Calculated properties

| crystal | space group | system | experimental value | method | volume [Å³/atom] |
|---|---|---|---|---|---|
| wurtzite CdTe | P63mc | uniaxial [0001] strain of -0.5% | unstrained CdTe (F-43m): volume 34.01 Å³/atom (diffraction) | sX-LDA | 33.9 |
| trigonal Mg2 Pd3 Sb1 | P-3m1 | - | - | DFT-PBEsol | 16.3 |
| rhombohedral Mg1 Pb4 S1 Se4 | R3m | - | - | DFT-PBEsol | 33.9 |
| PdIn2 | I4/mcm | - | - | PET-MAD-S 1.6 (machine-learned potential) | 20.4 |
| tetragonal Pt1 V1 | P4/mmm | biaxially strained by -1% in the (001) plane | unstrained Pt1 V1 (P4/mmm): volume 14.08 Å³/atom (diffraction) | HSE12s+SOC | 13.6 |
| tetragonal Be1 Ge1 P2 | I-42d | - | - | hybrid DFT (HSE06) | 17.4 |
| tetragonal C1 O2 | P42/mnm | under 2 GPa pressure | C1 O2 (Pa-3) at ambient pressure: volume 14.82 Å³/atom (150 K, diffraction) | rVV10 | 12.3 |
| rock-salt TiN | Fm-3m | +0.5% biaxial strain in the (001) plane | unstrained TiN (Fm-3m): volume 9.49 Å³/atom (diffraction) | GFN1-xTB (tight binding) | 9.2 |
| orthorhombic Co1 Hf2 P1 | Amm2 | - | - | vdW-DF-cx | 15.7 |
| orthorhombic ordered Cd0.5Mg0.5Te | Pmm2 | - | - | DFT-PBEsol | 33.8 |
| HfZr2SSe5 | Cm | - | - | rVV10 | 25.5 |
| Cs2PdSe2 | Immm | - | - | PET-OMAD-S (machine-learned potential) | 31.1 |
| InB2AsSb2 | P3m1 | - | - | MACE-MPA-0 (machine-learned potential) | 22.0 |
| MgCdS2 | R3m | - | - | PBEsol+D3(BJ) | 22.9 |
| monoclinic Bi1 Cd3 I3 | Pm | - | - | BEEF-vdW | 45.9 |
| tetragonal Cu2 S4 Sn1 Zn1 | P-42m | biaxially strained by -3.6% in the (001) plane | unstrained Cu2 S4 Sn1 Zn1 (I-4): volume 20.02 Å³/atom (293 K, diffraction) | DFT (LDA) | 18.3 |
| orthorhombic ordered Mg0.75Zn0.25O | Pmmm | biaxially strained by +1.2% in the (001) plane | - | PET-OMAD-S (machine-learned potential) | 9.6 |
| hexagonal Cu1 Ga3 Mg3 Pd2 | P-62m | - | - | AM05 | 15.8 |
| stannite Cu2ZnSiTe4 | I-42m | -1.2% biaxial strain in the (100) plane | - | hybrid DFT (HSE06) | 26.6 |
| zinc-blende CdS | F-43m | +0.5% uniaxial strain along [001] | unstrained CdS (F-43m): volume 24.81 Å³/atom (diffraction) | PET-OMat-S (machine-learned potential) | 26.2 |
| Sr2OPo | P4/nmm | - | - | mBEEF | 28.8 |
| KIrSe2 | P-3m1 | - | - | AM05 | 22.9 |
| BaMnAs | P4/nmm | - | - | rVV10 | 27.1 |
| trigonal Ge2 S1 Sn1 Te2 | P3m1 | - | - | PET-OMAD-S (machine-learned potential) | 25.4 |